Task: estimate the GGA-PBEsol result for substitutional Pd on the Cu site in CuIn<sub>7</sub>La<sub>2</sub> [P4mm] (1 in every 4 substituted).
Answer: near-Fermi-level density of states (DOS, window half-width ≈ 0.4 eV) 0.417 states/eV per atom

Task: estimate the r2SCAN+rVV10 result for the (010) surface of Ga3Al2As3Sb2 [Cm] (8.3 Å film).
Answer: electron affinity χ 4.06 eV

Task: estimate the r²SCAN result for substitutional Re on the Ru site in Ca<sub>2</sub>LaO<sub>6</sub>Ru [R-3] (1 in every 4 substituted) (remark: doubtful).
Answer: net spin magnetic moment per cell 7 μB and largest local magnetic moment (spin contribution) 1.956 μB

Q: What does r²SCAN give for the (110) surface of AuRbSe<sub>3</sub>U [Cmcm] (4.0 Å thick)?
A: The magnetic moment per atom is 0.33 μB per atom.

Task: estimate the HSE result for C<sub>2</sub>Ge<sub>5</sub>Sn [Pmm2] (remark: doubtful).
Answer: near-Fermi-level density of states (DOS, window half-width ≈ 0.4 eV) 0.222 states/eV per atom

Q: What does PET-MAD-S 1.6 (machine-learned potential) give for CaPSY [R3m]?
A: The V/N is 23.5 Å³/atom.

Task: estimate the rVV10 result for a sheet of YBr3 [R-3] (2 layers).
Answer: direction-averaged hole mass m<sub>h</sub> (harmonic mean) 3.563 m_0

Task: estimate the GGA-PBEsol result for the (100) surface of CoLa<sub>4</sub>Te<sub>2</sub> [I4/mmm] (12.1 Å thick).
Answer: work function φ 2.62 eV

Q: What does HSE give for tricalcium aluminate [I4/mmm]?
A: The calculated VBM–CBM gap is 4.21 eV.

Q: What does r²SCAN give for the (100) surface of Sc4CNO2 [I4/mmm] (11.2 Å film)?
A: The surface energy γ is 1.21 J/m².

Task: estimate the r2SCAN+SOC result for neutral Mo on the Hf site in HfIrMoZr [F-43m] (calculated in a cell of 32 atoms).
Answer: near-Fermi-level density of states (DOS, window half-width ≈ 0.4 eV) 0.667 states/eV per atom

Q: What does r2SCAN+D3(BJ) give for substitutional W on the Pt site in Cr3Si-type PtTi<sub>3</sub> (1 in every 8 substituted)?
A: The substitution energy E<sub>sub</sub> is 3.27 eV.

Q: What does vdW-DF2 give for Al<sub>5</sub>Co<sub>2</sub>Ni<sub>2</sub>Pt [P4/mmm] (remark: doubtful: it includes the strain energy of another functional's geometry)?
A: The formation energy is -0.62 eV/atom.

Task: estimate the r²SCAN result for GaOSc<sub>2</sub>Y [Cmcm].
Answer: mean Sc–neighbor distance (2 nearest neighbors) 2.298 Å

Task: estimate the r²SCAN result for AgBF5 [P4/n].
Answer: lattice parameter along the a axis 6.604 Å, unit-cell edge length c 4.026 Å, density ρ 4.041 g/cc, avg. NN distance r<sub>NN</sub> 1.581 Å and mean Ag–neighbor distance (2 nearest neighbors) 2.013 Å
Measurements on AgBF5 (P4/n) find a = 6.699, c = 4.012 Å (diffraction).

Task: estimate the r²SCAN result for LiFePb2O6 [R3].
Answer: near-Fermi-level density of states (DOS, window half-width ≈ 0.4 eV) 0.246 states/eV per atom, spin polarization near the Fermi level -62.32 % and largest local magnetic moment (spin contribution) 1.372 μB

Q: What does r2SCANh give for Ga substituting for Mg in Mg2AgInS4 [I-42m] (1 in 10) (remark: doubtful)?
A: The net spin magnetic moment per cell is 1 μB.

Task: estimate the HSE result for mercury indium sulfide [Fd-3m].
Answer: calculated maximum bandgap in the neighbourhood of the Fermi energy 1.458 eV and calculated occupied-unoccupied gap 1.458 eV
In experiments on it, the band gap is 1.67 eV (10 K, optical transmission).

Task: estimate the GGA-PBEsol result for the (100) surface of Cd<sub>2</sub>S<sub>2</sub>Se<sub>3</sub>Zn<sub>3</sub> [Imm2] (6.0 Å thick).
Answer: electron affinity χ 3.95 eV

Task: estimate the GGA-PBEsol result for substitutional Al on the Ni site in nickel monoboride [Cmcm] (1 in every 12 substituted).
Answer: substitution energy E<sub>sub</sub> 1.47 eV

Task: estimate the r²SCAN result for AlGa<sub>4</sub>N<sub>8</sub>ScY<sub>2</sub> [Amm2].
Answer: strong-absorption onset (α = 10 μm⁻¹) 3.494 eV, power reflection coefficient at 589 nm 20.28 %, refractive index at 589 nm 2.639, extinction coefficient at 589 nm 0.000, refractive index at 193 nm 2.307 and extinction coefficient at 193 nm 1.738

Q: What does HSE give for Cs<sub>4</sub>Li<sub>4</sub>SSe<sub>3</sub> [Cm]?
A: The formation energy is -1.14 eV/atom.

Q: What does HISS give for a neutral Nb-on-Hf antisite (site 2 of 3) in Hf3Ta4NbC8 [Cm] (48-atom cell)?
A: The near-Fermi-level density of states (DOS, window half-width ≈ 0.4 eV) is 0.218 states/eV per atom.

Q: What does HISS give for the (10-10) surface of KNaRbSb [P-3m1] (14.6 Å thick) (remark: doubtful: the gap is so narrow that the bands may be crossed or inverted)?
A: The calculated lowest direct bandgap is 0.085 eV.